Formula & Symmetry & System & Functional & Remark & Result & experiment \\
\hline
rhombohedral Li$_5$PCl$_2$ & R$\bar{3}$m & external pressure of 6 GPa & GGA-PBEsol & - & volume per atom 14.8 Å^3/atom & - \\
Te-I & - & - & PET-OMat-S (machine-learned potential) & doubtful: it relaxed to a cell whose proportions differ from the given one's by over 8% & arithmetic mean of the Voigt and Reuss shear moduli 11.54 GPa; aggregate Young's modulus Y (VRH) 29.87 GPa; second-order elastic constant C$_{11}$ 32.16 GPa; second-order elastic constant C$_{12}$ 15.20 GPa; second-order elastic constant C$_{13}$ 20.45 GPa; second-order elastic constant C$_{33}$ 49.19 GPa & shear modulus 16 GPa (trigonal), Young's modulus 41.369 GPa, C11 34.4 GPa (single crystal), C12 9 GPa (single crystal, 293 K, ultrasonic), C13 24.5 GPa (single crystal), C33 72 GPa \\
hexagonal KPb$_2$PCl$_2$ & P$\bar{6}$m2 & - & GGA-PBEsol & without LO-TO splitting & highest Γ-point phonon frequency 235 cm-1 & - \\
Al7N2P3As2 & Cm & - & GGA-PBEsol & - & harmonic mean of the directional hole effective masses 0.474 m_e & - \\
cubic V$_4$Co$_7$Ge$_6$ & Im$\bar{3}$m & at the lattice parameters of Ti$_4$Co$_7$Ge$_6$ & GGA-PBE & - & electronic DOS in a window of about ±0.4 eV centered on the Fermi energy 1.046 states/eV per atom; spin polarization ratio near the Fermi energy 38.51 %; maximum local spin moment 0.852 μ_B & - \\
lonsdaleite Si & - & - & PET-MAD-S 1.6 (machine-learned potential) & - & volume per atom 20.2 Å^3/atom & Si (Fd-3m): volume 20.02 Å³/atom (298 K, diffraction) \\
C15 Laves phase BaPt$_2$ & - & - & GGA-PBE & - & electronic DOS in a window of about ±0.2 eV centered on the Fermi energy 0.555 states/eV per atom; arithmetic mean of the Voigt and Reuss shear moduli 41.29 GPa; aggregate Young's modulus Y (VRH) 109.2 GPa; second-order elastic constant C$_{11}$ 150.6 GPa; second-order elastic constant C$_{12}$ 79.00 GPa; second-order elastic constant C$_{44}$ 45.43 GPa & - \\
cubic Ti$_3$Ag & Pm$\bar{3}$m & - & GGA-PBE & - & compression modulus 115 GPa & - \\
trigonal LiScS$_2$ & P3m1 & (0001) plane strained biaxially by -1% & SevenNet-0+D3(BJ) (machine-learned potential) & - & strain energy 0.936 meV per atom; average in-plane stress (σ$_{xx}$ + σ$_{yy}$)/2 (tensile > 0) -0.745 GPa & - \\
monoclinic HfPtS$_4$ & P2/m & (100) plane strained biaxially by +1.6% & PBE+D3(BJ) & doubtful & ⟨ε$_∞$⟩ 12.38; direction-averaged n(0) 3.518 & - \\
Al2PAs & R3m & - & PET-OMat-S (machine-learned potential) & - & formation enthalpy -0.55 eV atom⁻¹ & - \\
tetragonal Ba$_2$TiSnO$_6$ & P4/mmm & (110) plane strained biaxially by +1% & r2SCAN meta-GGA & - & effective mass of electrons 0.39 m_e & - \\
orthorhombic YSc$_6$InN$_8$ & Pmm2 & - & GGA-PBE & - & volume per atom 12.1 Å^3/atom & - \\
rhombohedral AgAl & R$\bar{3}$m & (0001) plane strained biaxially by -1.2% & DFT-LDA & - & volume per atom 15.6 Å^3/atom & - \\
hexagonal MoN & P6$_3$mc & P = 10 GPa, initial structure: wurtzite & PW91 & doubtful: it includes the strain energy of another functional's geometry & H − H(NiAs-type) 344.2 meV per atom & - \\
tetragonal ScNbS$_4$ & I$\bar{4}$ & - & r2SCAN+D3(BJ) & - & harmonic mean of the directional hole effective masses 2.345 m_e & - \\
Pt4GeSi3 & Pm & - & LAK & - & electronic DOS in a window of about ±0.2 eV centered on the Fermi energy 0.212 states/eV per atom & - \\
hexagonal CoSe & P6$_3$/mmc & external pressure of 8 GPa & PET-OMat-S (machine-learned potential) & without LO-TO splitting & highest Γ-point phonon frequency 266 cm-1 & - \\
WMoTe4 & Pm & +3% shear strain between [010] and [001] & rVV10 & - & theoretical electronic band gap 0.00 eV & - \\
tetragonal CaCuZrO$_4$ & I4mm & - & GGA-PBEsol & - & volume per atom 11.5 Å^3/atom & - \\
fluorite-type SiO$_2$ & - & - & GGA-PBEsol & - & static ε$_r$ 35.1 & SiO2 (amorphous, fused quartz): static permittivity 3.78 (at 1 kHz) \\
Cd3SnTe4 & I4/mmm & - & PET-OMAD-S (machine-learned potential) & - & transverse wave speed c$_T$ in a polycrystalline solid 1.796 km s⁻¹; Debye characteristic temperature from elastic data 197.2 K & - \\
TaNbO5 & Cmcm & - & HSE06 hybrid DFT & - & theoretical electronic band gap 2.63 eV & - \\
orthorhombic LuGe$_2$ & Cmmm & (100) plane strained biaxially by -2% & GGA-PBEsol & - & electronic DOS in a window of about ±0.2 eV centered on the Fermi energy 0.329 states/eV per atom; strain energy 6.855 meV per atom; average in-plane stress (σ$_{xx}$ + σ$_{yy}$)/2 (tensile > 0) -3.048 GPa & - \\
cubic LaGaO$_3$ & Pm$\bar{3}$m & - & SevenNet-l3i5 (machine-learned potential) & - & volume per atom 12.0 Å^3/atom & LaGaO3 (Pnma): volume 11.74 Å³/atom (diffraction) \\
SnGe2Si2 & Cm & +1% biaxial strain in the (001) plane & GGA-PBEsol & - & volume per atom 24.1 Å^3/atom & - \\
monoclinic Sn$_3$GePb$_3$ & Cm & - & GGA-PBEsol & - & electronic DOS in a window of about ±0.4 eV centered on the Fermi energy 0.192 states/eV per atom & - \\
monoclinic AlGaHfMoO$_8$ & Cm & (010) plane strained biaxially by -1.2% & r2SCAN meta-GGA & doubtful & effective mass of electrons 2.05 m_e & - \\
LiScTe2 & R-3m & - & PW91 & - & effective mass of electrons 0.48 m_e & - \\
hexagonal W$_3$MoSe$_8$ & P$\bar{6}$m2 & (0001) plane strained biaxially by +1% & PBE+D3(BJ) & - & strain perpendicular to the (0001) plane -0.385 % & - \\
cubic SrRuO3 & Pm-3m & - & GGA-PBEsol & - & D$_{calc}$ 6.554 g/cm^3; average nearest-neighbour interatomic distance 2.119 Å; lattice constant a 3.914 Å; average of the 6 shortest interatomic distances from the Ru site 1.957 Å & SrRuO3 (orthorhombic, Pnma): density 6.484 g/cm³ \\
cubic V$_6$GeAl & Pm$\bar{3}$ & - & GGA-PBEsol & - & formation enthalpy -0.26 eV atom⁻¹ & - \\